{"formula": "Zr2FeCu3", "sg": "R-3m, #166", "xc": "optB88-vdW", "remark": "doubtful", "volume [Å³ per atom]": 14.6}
{"formula": "NbMoO5", "sg": "I4mm, #107", "xc": "optB88-vdW", "volume [Å³ per atom]": 18.5}
{"formula": "In2SeS", "sg": "R3m, #160", "xc": "PET-OMat-S+D3(BJ) (machine-learned potential)", "volume [Å³ per atom]": 27.7}
{"formula": "BaCd2CSe", "sg": "P3m1, #156", "case": "+1% biaxial strain in the (0001) plane", "xc": "PET-MAD-S 1.6+D3(BJ) (machine-learned potential)", "volume [Å³ per atom]": 23.6}
{"formula": "B4 MgO", "case": "at 4.5 GPa", "xc": "rigid-ion Morse (force field)", "volume [Å³ per atom]": 11.0, "measured": "MgO (Fm-3m) at ambient pressure: volume = 9.34 Å³/atom (296 K, diffraction)"}
{"formula": "NaLaTi2O6", "sg": "P4/mmm, #123", "xc": "r²SCAN", "volume [Å³ per atom]": 11.7}
{"formula": "BN", "sg": "Fmm2, #42", "case": "-3.6% biaxial strain in the (010) plane", "xc": "LDA", "volume [Å³ per atom]": 8.1, "measured": "unstrained BN (F-43m): volume = 5.91 Å³/atom (diffraction)"}
{"formula": "MgNb2O6", "sg": "P4_2/mnm, #136", "xc": "SevenNet-l3i5 (machine-learned potential)", "volume [Å³ per atom]": 11.9, "measured": "MgNb2O6 (Pbcn): volume = 11.31 Å³/atom (diffraction)"}
{"formula": "fcc LaH3", "case": "+0.5% uniaxial strain along [110]", "xc": "MACE-MPA-0 (machine-learned potential)", "volume [Å³ per atom]": 10.8}
{"formula": "HfZrO4", "sg": "Pmmn, #59", "case": "at 8 GPa", "xc": "SevenNet-0 (machine-learned potential)", "volume [Å³ per atom]": 11.0}
{"formula": "Zn3InAlO6", "sg": "R3m", "xc": "PBEsol", "volume [Å³ per atom]": 11.9}
{"formula": "SiSn", "sg": "R3m", "xc": "PET-OMat-S (machine-learned potential)", "volume [Å³ per atom]": 28.0}